First-principles data

Within LDA+SOC, NbNi2 (space group Immm, No. 71) is found to have a theoretical VBM–CBM gap of 0.0 eV.
Within vdW-DF-C09, silver metaborate (space group C2/c, No. 15) (remark: doubtful: it includes the strain energy of another functional's geometry) is found to have a ΔE (vs. C2/m phase) of -4.57 meV/atom.
TbRu2B2 (space group I4/mmm, No. 139) (-1.5% uniaxial strain along [110]) was studied in PBEsol+DMFT (remark: 4f levels left out), where its theoretical VBM–CBM gap equals 0.0 eV.
Experiment gives CdS (F-43m) a band gap of 2.5 eV (β, zincblende). Within TASK, zinc-blende CdS (space group F-43m) is found to have a theoretical VBM–CBM gap of 2.6 eV.
Within optB86b-vdW, HfSn2S4Se2 (space group P-3m1, No. 164) is found to have a heat of formation of -0.9 eV/atom.
Within r2SCAN meta-GGA, ZrPdSi (space group Pnma, No. 62) is found to have an average volume per atom of 16 Å3/atom.
Within GAM, Ti2Ir (space group I4/mcm, No. 140) (on the lattice of Zr2Ir) (remark: without LO-TO splitting) is found to have a maximum zone-center phonon frequency (no LO-TO splitting) of 164 cm^-1.
Within DFT-LDA, WPt5 (space group P-62m, No. 189) (remark: doubtful: it includes the strain energy of another functional's geometry) is found to have a heat of formation of -0.2 eV/atom.
In4BAs5 (space group Imm2, No. 44) was studied in HSE06 hybrid DFT, where its effective mass of electrons equals 0.04 m₀.
Within r2SCAN meta-GGA, K2CaCdSb2 (space group P-4m2, No. 115) (+2.4% uniaxial strain along [100]) is found to have an average volume per atom of 35 Å3/atom.
Within DFT-LDA, NaZnCl3 (space group R-3, No. 148) is found to have an elastic constant C33 of 50.18 GPa, an elastic constant C44 of 12.95 GPa, a polycrystalline Poisson's ratio ν (Hill average) of 0.357, a v_L (polycrystal) of 4.321 km s⁻¹, a transverse sound velocity v_t of the polycrystalline aggregate of 2.038 km s⁻¹ and a θ_D from elastic constants of 248.7 K.
Experiment gives unstrained ZnSe (zinc blende, F-43m) a highest zone-centre phonon of 205 cm⁻¹ (powder, 300 K, Raman scattering). ZnSe (space group Fm-3m) (+2% biaxial strain in the (001) plane) was studied in PET-OMat-S (machine-learned potential) (remark: without LO-TO splitting), where its maximum zone-center phonon frequency (no LO-TO splitting) equals 77 cm^-1.